DFT results

At the DFT (PBE) level, Y3TlZnP4 [P-43m] (+0.8% biaxial strain in the (001) plane) shows a static permittivity of 12.
According to RPBE, SnGaMo3Zr3 [R3, No. 146] (at 12 GPa) has a density of states within about 0.2 eV of the Fermi level of 1.035 states/eV per atom.
According to AM05, Y2Cl3 [C2/m, No. 12] (+2.4% biaxial strain in the (001) plane) has a mean electron mass of 2.27 electron masses.
At the DFT-LDA level, B2NP [P-4m2, No. 115] shows a density of 3.269 g/cm³, a mean distance to the nearest neighbour of 1.717 Å, a lattice constant a of 2.868 Å, a lattice constant c of 4.113 Å and a mean distance from the B site to its 4 nearest neighbours of 1.771 Å.
According to DFT (PBEsol), Ti3GeO8 [C2, No. 5] (remark: doubtful) has a calculated smallest direct gap of 3.560 eV.
At the HSE06@PBE level, ordered Sn0.5Si0.5O2 [P2, No. 3] (+2.4% biaxial strain in the (100) plane) shows a calculated band gap of 4.0 eV.
At the SevenNet-0 (machine-learned potential) level, ZnRb2SeSO6 [R-3m, No. 166] shows a bulk modulus of 44 GPa.
At the DFT (PBEsol) level, CdZnSe2 [P3m1] shows a density of 5.552 g/cm³, a mean distance to the nearest neighbour of 2.490 Å, a lattice constant a of 4.122 Å, a lattice constant c of 6.825 Å and a shortest distance from Cd to another atom of 2.592 Å.
At the DFT-LDA level, Co3Pb2 [R-3m] shows a volume of 16 Å³ per atom.
At the DFT (PBE) level, ordered CuIn0.5Al0.5S2 [P-3m1, No. 164] shows an elastic constant C33 of 240.8 GPa, an elastic constant C44 of 5.36 GPa, a Poisson's ratio (Hill average) of 0.374 and a hole mass (harmonic mean over directions) of 0.782 m_e.
At the DFT (PBE) level, PbAgLaSb [P4/nmm, No. 129] (+4.5% biaxial strain in the (110) plane) shows a lattice constant a of 4.701 Å, a lattice constant c of 10.58 Å, a density of 8.204 g/cm³, a mean distance to the nearest neighbour of 3.110 Å, a shortest distance from Ag to its first shell of neighbours of 2.955 Å and a longest distance from Ag to its first shell of neighbours of 3.624 Å.
At the DFT (PBE) level, SnSi4Ge5 [Cm] shows a longitudinal speed of sound in a polycrystal of 5.603 km/s, a transverse speed of sound in a polycrystal of 3.433 km/s and an elastic Debye temperature of 393.8 K.
According to Vashishta (force field), SiO2 [C2, No. 5] has a volume of 17 Å³ per atom. Experimentally, SiO2 (P3121) has a volume of 12.56 Å³/atom (diffraction).
According to DFT (PBEsol), L10 PtFe [P4/mmm, No. 123] (remark: without LO-TO splitting) has a top optical phonon of 239 cm⁻¹.
According to DFT (PBE), Pd3Cd4 [C2/m] has a density of states at the Fermi level of 0.358 states/eV per atom.
According to PET-OMat-S (machine-learned potential), Pd2LaP2 [I4/mmm, No. 139] (+3.6% biaxial strain in the (001) plane) has a volume of 18 Å³ per atom.
According to PET-MAD-S 1.6 (machine-learned potential), ordered PbSi0.5Ge1.5 [P3m1, No. 156] has a volume of 28 Å³ per atom.
According to DFT (PBEsol), MnBaO3 [R3m, No. 160] (+4.5% biaxial strain in the (0001) plane, other dimensions held) (remark: doubtful) has a hole mass (harmonic mean over directions) of 3.527 m_e.
According to DFT (PBE), Ta2O5 [Cmmm, No. 65] has a volume of 14 Å³ per atom. When Ta2O5 (Pmmm) is measured, the volume is 12.73 Å³/atom (diffraction).
At the HSE06@PBE level, Zn4GeSiO8 [I-4] (+2.4% shear strain between [001] and [100]) shows a calculated smallest direct gap of 4.323 eV.
According to DFT (PBEsol), ordered Mg0.2Hg0.8Te [I-4m2, No. 119] has a volume of 34 Å³ per atom.
At the DFT (PBE) level, InAuMn2 [P4/mmm, No. 123] (-2% biaxial strain in the (110) plane) shows a volume of 17 Å³ per atom.
At the MACE-MPA-0 (machine-learned potential) level, In2NiCo [P4/mmm, No. 123] (-1.6% biaxial strain in the (001) plane) shows an energy relative to the unstrained cell of 2.842 meV/atom and a mean in-plane stress, positive in tension of -1.832 GPa.
According to SCAN, paraelectric NbLiO3 has a volume of 11 Å³ per atom. Experimentally, NbLiO3 (R-3c) has a volume of 10.29 Å³/atom (diffraction).
According to GW (G₀W₀@PBE), GeZrO4 [Cmmm, No. 65] has a calculated band gap of 2.6 eV.
At the CHGNet 0.3.0 (machine-learned potential) level, wüstite (FeO) (+3% uniaxial strain along [111]) shows a volume of 11 Å³ per atom. In the lab, unstrained FeO (Fm-3m) shows a volume of 10.12 Å³/atom (298 K, diffraction).
At the rev-vdW-DF2 level, ordered GeS0.5Se0.25Te0.25 [Pm, No. 6] (+1% biaxial strain in the (001) plane) shows a volume of 24 Å³ per atom.
At the DFT (PBE) level, Zn5Y [P6/mmm, No. 191] shows a volume of 17 Å³ per atom. Experimentally, Zn5Y (P6/mmm) has a volume of 17.00 Å³/atom (diffraction).
At the DFT (PBEsol) level, TiMoN2 [P3m1] shows an energy of formation of -1.2 eV per atom.
According to r2SCAN meta-GGA, SrCeO3 [P3m1] (+2.4% biaxial strain in the (0001) plane, other dimensions held) has an energy relative to the unstrained cell of 15.43 meV/atom and a mean in-plane stress, positive in tension of 6.801 GPa.
At the DFT (PBE) level, Cu3InO2 [P2, No. 3] (+1.2% biaxial strain in the (001) plane) shows a lattice constant a of 4.743 Å, a lattice constant b of 4.437 Å, a lattice constant c of 9.448 Å, a density of 5.761 g/cm³, a mean distance to the nearest neighbour of 1.947 Å and a shortest distance from O to its first shell of neighbours of 1.843 Å.
At the HSE06@PBE level, GaAlAsSb [R3m] (+1.6% biaxial strain in the (0001) plane) shows a calculated smallest direct gap of 0.733 eV.